* Cs2NaInF6 [Fm-3m]: DFT-LDA volume 16.3 Å³/atom [lab value: volume = 17.65 Å³/atom (diffraction)]
* WSi₂C₃ [Imm2]: SevenNet-l3i5 (machine-learned potential) volume 11.3 Å³/atom
* Ba₂ZrTiO₆ [P4/mmm], ε_[110] = +2%, uniaxial: MACE-MPA-0 (machine-learned potential) volume 14.5 Å³/atom
* ferroelectric LiNbO₃ [R3c]: BLYP volume 11.3 Å³/atom [lab value: volume = 10.62 Å³/atom (293 K, diffraction)]
* CaTiB4C4 [P4/m]: GGA-PBEsol volume 9.1 Å³/atom
* MgZnSSe [P3m1]: LAK volume 23.3 Å³/atom
* Mn₂Re₂O₇ [I4₁/amd]: PBE+U volume 12.1 Å³/atom
* MnFe₂PtB₂ [Cmm2]: SevenNet-l3i5 (machine-learned potential) volume 9.9 Å³/atom
* Ta2W3 [Fmmm]: PET-MAD-S 1.6 (machine-learned potential) volume 16.7 Å³/atom
* C15 CaAl₂ [Fd3̄m]: DFT-LDA volume 20.1 Å³/atom [lab value: volume = 21.49 Å³/atom (diffraction)]
* Pt₆InBi [P4/mmm]: PET-MAD-S 1.6 (machine-learned potential) volume 16.9 Å³/atom
* Y₃Sc₂In₃N₈ [Pm], ε_[010] = -1.5%, uniaxial: GGA-PBE volume 16.4 Å³/atom
* KLaZr₂O₆ [Amm2]: SevenNet-l3i5 (machine-learned potential) volume 14.8 Å³/atom
* ordered Sn₀.₇₅Si₀.₂₅O₂ [Cmmm], +3% isotropic strain within the (100) plane: rigid-ion Morse (force field) volume 11.4 Å³/atom
* ScI₃ [P3̄1m]: PET-OMat-S+D3(BJ) (machine-learned potential) volume 37.2 Å³/atom
* HfZr5N6 [C2/m]: GGA-PBEsol volume 11.7 Å³/atom
* wurtzite CuH, +2% isotropic strain within the (101̄0) plane: CHGNet 0.3.0 (machine-learned potential) volume 8.1 Å³/atom [lab value: unstrained CuH (P63mc): volume = 8.36 Å³/atom (diffraction)]
* MoCu₅ [R3̄c], +1.5% isotropic strain within the (0001) plane: PET-MAD-S 1.6 (machine-learned potential) volume 12.6 Å³/atom
* β-K₂Hg₃Ge₂S₈: GGA-PBE volume 28.0 Å³/atom [lab value: volume = 25.76 Å³/atom (293 K, diffraction)]
* CoTi [Pm-3m]: revTPSS volume 12.9 Å³/atom
* ferroelectric NaNO₂, -3.6% isotropic strain within the (100) plane: GGA-PBEsol volume 12.8 Å³/atom [lab value: unstrained NaNO2 (Imm2): volume = 13.92 Å³/atom (diffraction)]
* TeI₂ [P4₂/mnm], under 0.5 GPa pressure: SevenNet-0+D3(BJ) (machine-learned potential) (remark: doubtful: it relaxed to a cell whose proportions differ from the given one's by over 8%) volume 39.2 Å³/atom
* Ba₂SnZrO₆ [P4/mmm]: PBEsol+U volume 14.3 Å³/atom
* α-BeO, +3.6% isotropic strain within the (0001) plane: GGA-PBE volume 7.4 Å³/atom [lab value: unstrained BeO (P63mc): volume = 6.90 Å³/atom (diffraction)]